{"compound": "In2Ga2S3Se", "space_group": "Cm", "system": "sheet, 1 layer", "method": "r2SCAN+D3(BJ)", "remark": "doubtful", "EA [eV]": 4.1}
{"compound": "MgCuAs", "space_group": "P3m1", "system": "(112̄0)-oriented surface, film thickness 8.2 Å", "method": "r²SCAN", "EA [eV]": 4.0}
{"compound": "Ag2GeSSe2", "space_group": "Cmc21", "system": "Sb substituting for Ge, 1 in 6", "method": "LDA", "remark": "doubtful: it includes the strain energy of another functional's geometry", "substitution energy E_sub [eV]": 0.6}
{"compound": "trirutile-type MgTa₂O₆", "system": "substitutional platinum impurity at the magnesium site, 1-in-4 replacement", "observed": "MgTa2O6 (P42/mnm): optical gap 4.28 eV (at an unstated temperature, from the absorption edge in transmission, on a single crystal)", "method": "PBEsol0", "calculated largest spacing between adjacent energy levels near the Fermi level [eV]": 2.925, "calculated E_LUMO − E_HOMO [eV]": 2.925}
{"compound": "MnCo₅Ni₄", "space_group": "Pmmm", "method": "MEAM (force field)", "volume per atom [A^3/atom]": 11}
{"compound": "PtCu5Zn6", "space_group": "Immm", "system": "neutral Cu-on-Zn antisite (next to 7 Cu, 1 Pt and 4 Zn), 36-atom cell", "method": "HSE06", "DOS within ~0.4 eV of E_F [states/eV per atom]": 0.223}
{"compound": "LiNbFeSn", "space_group": "F4̄3m", "system": "(110)-oriented surface, film thickness 6.5 Å", "method": "r2SCAN+rVV10", "magnetic moment per atom [μB/atom]": 0.2}
{"compound": "HfTiZr8In2", "space_group": "C2/m", "method": "PBEsol", "compression modulus [GPa]": 103}
{"compound": "MgRuGa", "system": "film, in (100) orientation,, ~10 Å thick, indexed on the ordered crystal's axes, outermost Ga replaced by Al", "method": "PBEsol", "DOS within ~0.2 eV of E_F [states/eV per atom]": 0.568}
{"compound": "Zn₂CdHgTeSe₃", "space_group": "Cm", "method": "r²SCAN", "enthalpy of formation [eV/atom]": -0.6}
{"compound": "LaCoNi", "space_group": "P6̄m2", "system": "neutral nitrogen interstitial, 24-atom host supercell, chemical potentials taken from the elemental phases", "method": "PBEsol", "ΔE_f [eV]": -0.6}
{"compound": "CoPdNi", "space_group": "C2/m", "system": "(100) surface, 5.3 Å film", "method": "r2SCAN+rVV10", "surface energy per unit area [J m-2]": 2.2}
{"compound": "Pd4AuCu", "system": "(110) film, about 12 Å thick, with Ag for the outermost Au", "method": "HSE06", "workfunction [eV]": 4.9}
{"compound": "Hf3Cu4Si2", "space_group": "P-62m", "system": "neutral Si vacancy, 27-atom cell, from the pure elements", "method": "r2SCAN+SOC", "remark": "doubtful: it includes the strain energy of another functional's geometry", "ΔE_f [eV]": 3.5}
{"compound": "Ta₃B₂", "space_group": "P4/mbm", "system": "substitutional tungsten impurity at the tantalum site (12-fold site), 1-in-18 replacement", "method": "PBEsol", "substitution energy E_sub [eV]": -0.1}
{"compound": "CuAuF₅", "space_group": "C2/c", "system": "substitutional oxygen impurity at the fluorine site (next to 1 Au), 1-in-20 replacement", "method": "LDA+U", "total magnetic moment per cell [Bohr magnetons]": 5, "maximum site-projected spin moment [Bohr magnetons]": 0.790}